DFT results

compound  space group  case  method  remark  volume [Å³/atom]  experiment
BaCu2Bi4  Cmmm  +1.6% biaxial strain in the (010) plane  r2SCAN+D3(BJ)  -  28.4  -
ordered Cd$_{0.2}$Zn$_{0.8}$Se$_{0.8}$Te$_{0.2}$  R3m  -  r2SCAN meta-GGA  -  25.0  -
Au1 Hf2 Pt3 Zr2  Amm2  -  r2SCAN meta-GGA  -  19.1  -
Hf4Ru3Zn  P4/mmm  at 4 GPa  r2SCAN+SOC  -  16.7  -
Al12 Au1 Pt1 Sr2  I4/mmm  -  HSE03  -  20.2  -
Ag1 Au1 Cs2 Te2  P$\bar{6}$m2  -  r2SCAN meta-GGA  -  37.3  -
Ge1 Pt1 Si1 V1  P4mm  -  GGA-PBEsol  -  14.2  -
MnFeRhGe  F-43m  -2.4% biaxial strain in the (111) plane  GGA-PBEsol  -  12.0  -
Al1 As1 Bi1 Ga1  Pmn2$_{1}$  -  rev-vdW-DF2  -  27.7  -
ordered PbS$_{0.625}$Se$_{0.125}$Te$_{0.25}$  P2/m  -  SOGGA11  -  28.0  -
Lu2 Se1 Sn1  R$\bar{3}$m  -  AM05  -  24.5  -
F6 Ti1 V1  I4/mmm  -  GGA-PBEsol  -  14.5  -
β-molybdenum disilicide  -  (10$\bar{1}$0)-plane biaxial strain: -0.8%  HSE06 hybrid DFT  -  13.0  unstrained MoSi2 (I4/mmm): volume 13.42 Å³/atom (diffraction)
Hf1 In1 V2  P4/mmm  -  r2SCAN meta-GGA  not the ground state; doubtful  17.2  -
ordered PtS$_{1.6}$Se$_{0.4}$  P$\bar{3}$m1  1.5 GPa  SevenNet-0+D3(BJ) (machine-learned potential)  -  17.7  -
C1 Na1 O5 Pu1  P6$_{3}$/mmc  -  GGA-PBEsol  -  12.7  -